DFT results

[r2SCAN] indium bismuth antimonide (In4BiSb3) (P-43m, #215): density = 5.950 g/cm³, mean distance to the nearest neighbour = 2.855 Å, lattice constant a = 6.607 Å, mean distance from Sb to its 4 nearest neighbours = 2.849 Å, mean distance from Bi to its 4 nearest neighbours = 2.898 Å
[HSEsol] Sc-Rh-Ni-Hg compound ScRhNiHg (F-43m, #216): lowest optical phonon at the zone centre (negative if imaginary) = 145.7 cm⁻¹
[vdW-DF-C09] Cs4Li4PoTe3 (I4mm, #107): formation energy = -1.19 eV/atom
[AM05] PdPtAu2Cu2In2 (C222) (remark: doubtful: it includes the strain energy of another functional's geometry): formation energy = -0.25 eV/atom
[MACE-MPA-0 (machine-learned potential)] beryllium cadmium selenide (Be2CdSe3) (Cc, #9): elastic Debye temperature = 301.8 K
[PBEsol] palladium ditelluride (PdTe2) (Pnnm, #58), at the lattice parameters of NiTe2: lowest optical phonon at the zone centre (negative if imaginary) = -26.38 cm⁻¹
[r2SCAN+D3(BJ)] beryllium zinc sulfide (BeZn3S4) (P-43m, #215): lowest optical phonon at the zone centre (negative if imaginary) = 96.48 cm⁻¹, mean electronic relative permittivity = 5.329, long-wavelength refractive index (mean over directions) = 2.308, birefringence (extraordinary less ordinary index) = 0.000
[HISS] Ge5S4Te (R-3m, #166): theoretical smallest direct gap = 0.504 eV
[PBEsol] iron monoboride (FeB) (Cmcm, #63), +1.2% (001) biaxial strain: density of states within about 0.2 eV of the Fermi level = 0.786 states/eV per atom, mean Fermi velocity = 2.652 10⁵ m/s, spin polarisation near the Fermi level = -48.43 %, largest spin moment on one atom = 1.263 μB, energy relative to the unstrained cell = 2.461 meV/atom, mean in-plane stress, positive in tension = 4.023 GPa [observed: unstrained FeB (Pnma): ordered moment = 1.1 μB (for Fe, 4 K, magnetisation)]
[r2SCAN] niobium hafnium tantalum carbide (NbHfTaC3) (Imm2, #44): density = 11.69 g/cm³, mean distance to the nearest neighbour = 2.248 Å, lattice constant a = 3.196 Å, lattice constant b = 4.524 Å, lattice constant c = 9.594 Å, mean distance from the Nb site to its 6 nearest neighbours = 2.263 Å
[TASK] Li2TaNbO6 (Amm2), -0.5% biaxial strain in the (001) plane: theoretical band gap = 4.54 eV
[LDA] V4NbB4 (I4/m): density of states within about 0.2 eV of the Fermi level = 0.528 states/eV per atom
[TM] chromium molybdenum vanadium nitride (Cr2MoVN4) (P3m1, #156): volume = 8.7 Å³/atom
[rVV10] SbNS (P21/c, #14): lattice constant a = 9.011 Å, lattice constant b = 5.119 Å, lattice constant c = 8.667 Å, density = 2.991 g/cm³, mean distance to the nearest neighbour = 2.018 Å, β of the conventional cell = 111.2 °
[rSCAN] Hf3CO2 (I4/mmm, #139): density of states within about 0.2 eV of the Fermi level = 0.334 states/eV per atom
[PBEsol] B2PN (R3m, #160) (remark: without LO-TO splitting): highest zone-center phonon = 985 cm-1
[PBEsol] Mg2SnGeS6 (R3): lowest optical phonon at the zone centre (negative if imaginary) = 89.32 cm⁻¹
[HISS+SOC] Mg-Rh-Ag compound Mg6RhAg (I4/mmm, #139): volume = 19.3 Å³/atom
[r2SCAN] silver calcium antimonide (Ag4CaSb2) (R-3m, #166): lattice constant a = 4.717 Å, lattice constant c = 24.37 Å, density = 7.585 g/cm³, mean distance to the nearest neighbour = 2.880 Å
[optB86b-vdW] Ba-Pd-Cd-Ga compound BaPdCdGa (R3m, #160), uniaxial strain ε = -1% along [0001]: density of states within about 0.2 eV of the Fermi level = 0.638 states/eV per atom, mean Fermi velocity = 4.551 10⁵ m/s
[PBEsol] lead cadmium tin antimonide (PbCdSn2Sb4) (I-4, #82): lowest optical phonon at the zone centre (negative if imaginary) = 16.43 cm⁻¹
[SevenNet-0 (machine-learned potential)] Y-Rh-Pt-Zn compound YRhPtZn (F-43m, #216): lowest optical phonon at the zone centre (negative if imaginary) = 72.15 cm⁻¹
[r2SCAN] hexagonal Mn3Ge (P63/mmc, #194), +1.2% (11-20) biaxial strain: volume = 14.4 Å³/atom
[PET-MAD-S 1.6 (machine-learned potential)] GaAlNP (Pmc21, #26), at 6 GPa: volume = 14.4 Å³/atom
[r2SCAN] Pt-Ag-Cu compound Pt4AgCu5 (Pmmm, #47): density of states within about 0.4 eV of the Fermi level = 0.748 states/eV per atom
[BLYP] MgMo2O4 (Fd-3m): density of states within about 0.4 eV of the Fermi level = 0.543 states/eV per atom
[PBEsol] LaScCN2O2 (P3m1, #156): volume = 13.9 Å³/atom
[r2SCAN] CaBi2S3O (Cm, #8): theoretical band gap = 1.39 eV
[SCAN0] HBr phase III (Cmc21): theoretical band gap = 7.02 eV
[r2SCAN] Mg2Ge2PSb3 (C2, #5) (remark: doubtful): electron effective mass = 0.11 m_e
[optPBE-vdW] chalcopyrite zinc tin arsenide, +0.5% (001) biaxial strain: energy relative to the unstrained cell = 0.259 meV/atom, mean in-plane stress, positive in tension = 0.363 GPa
[BEEF-vdW] Cd4O3S (I-42m, #121), at 12 GPa: volume = 15.4 Å³/atom